Calculated properties

Q: What does DFT-PBEsol give for tetragonal potassium manganese fluoride [No. 140] (+3% axial strain along [001] at fixed cross-section) (remark: not the ground state)?
A: The net moment is 1.00 μB/atom.

Q: What does HSE06@PBE give for SnCdO2 [No. 31]?
A: The computed smallest direct gap is 1.608 eV.

Task: estimate the DFT-r2SCAN result for PbCs2Cl5Br [No. 107] (remark: doubtful).
Answer: hole mass (harmonic mean over directions) 1.451 m_e

Q: What does PET-OMAD-S (machine-learned potential) give for niobium monoxide [No. 221] (uniaxial strain ε = -0.75% along [111])?
A: The energy relative to the unstrained cell is 0.554 meV/atom and the uniaxial stress, positive in tension is -1.847 GPa.

Q: What does DFT (LDA) give for W3NbSe5Te3 [No. 156] (uniaxial strain ε = -3% along [0001])?
A: The density of states within about 0.4 eV of the Fermi level is 0.260 states/eV per atom.

Q: What does DFT-r2SCAN give for GaMn3 [No. 225] (remark: not the ground state)?
A: The volume is 14.6 Å³/atom.

Q: What does WC give for PdNbTa [No. 129] (biaxial ε∥ = -4.5%, (001) plane)?
A: The density of states within about 0.2 eV of the Fermi level is 0.727 states/eV per atom.

Task: estimate the SevenNet-l3i5 (machine-learned potential) result for Ni4Pt4Mn3 [No. 71] (biaxial ε∥ = -2.25%, (001) plane) (remark: not the ground state; doubtful: it relaxed to a cell whose proportions differ from the given one's by over 8%).
Answer: volume 13.1 Å³/atom

Q: What does PBEsol+SOC give for a two-dimensional (2D) nanosheet of yttrium iodide?
A: The electron affinity is 3.82 eV.

Task: estimate the DFT (LDA) result for Ti2FeSi2 [No. 12].
Answer: density of states within about 0.2 eV of the Fermi level 0.542 states/eV per atom

Task: estimate the HSE06+D3 result for In2Zn2S5 [No. 160] (biaxial ε∥ = -1.5%, (11-20) plane).
Answer: computed smallest direct gap 1.161 eV, energy relative to the unstrained cell 2.657 meV/atom and mean in-plane stress, positive in tension -1.566 GPa
In the lab, unstrained In2Zn2S5 (IIIa, R3m) shows a band gap of 2.62 eV (300 K, direct, E perpendicular to c, reflection).

Task: estimate the rev-vdW-DF2 result for PdSe2F2 [No. 2].
Answer: volume 19.2 Å³/atom

Q: What does DFT-PBEsol give for BiMnO4 [No. 141] (up-up-down-down magnetic structure)?
A: The net moment is 0.00 μB/atom.

Q: What does DFT-PBEsol give for VHf2 [No. 12]?
A: The density of states within about 0.2 eV of the Fermi level is 1.282 states/eV per atom.

Task: estimate the DFT-r2SCAN result for Bi2GeO5 [No. 36] (biaxial ε∥ = +1.5%, (001) plane).
Answer: volume 15.0 Å³/atom
In the lab, unstrained Bi2GeO5 (Cmc21) shows a volume of 14.46 Å³/atom (diffraction).

Task: estimate the PET-OMat-S (machine-learned potential) result for AlAgNb4C2 [No. 187].
Answer: lowest optical phonon at the zone centre (negative if imaginary) 62.17 cm⁻¹

Task: estimate the DFT-PBEsol result for β-USi2 [P6/mmm].
Answer: lowest optical phonon at the zone centre (negative if imaginary) 183.8 cm⁻¹

Q: What does DFT-r2SCAN give for FeLa2MgO6 [No. 12] (4 GPa) (remark: doubtful: the cells may be in different spin or electronic states, so their differences needn't come from the stated change)?
A: The largest spin moment on one atom is 1.803 μB.

Q: What does DFT-HSE06 give for Ta2TiSiC4 [P3m1]?
A: The computed band gap is 0.00 eV.

Q: What does DFT-PBEsol give for Ni3Pd2Fe2 [No. 12] (biaxial ε∥ = +1.6%, (001) plane)?
A: The volume is 12.2 Å³/atom.

Q: What does DFT-r2SCAN give for Cu3Ni [P4/mmm]?
A: The energy of formation is 0.03 eV/atom.

Q: What does PET-OMat-S (machine-learned potential) give for cesium lead bromide [No. 63] (uniaxial strain ε = -1% along [100])?
A: The volume is 40.6 Å³/atom.
When unstrained CsPbBr3 (Pnma) is measured, the volume is 39.83 Å³/atom (diffraction).

Task: estimate the rev-vdW-DF2 result for ordered GeS0.5Te1.5 [No. 164].
Answer: volume 25.5 Å³/atom

Q: What does PET-OMat-S (machine-learned potential) give for Pb2SrTe3 [No. 164]?
A: The bulk modulus is 37 GPa.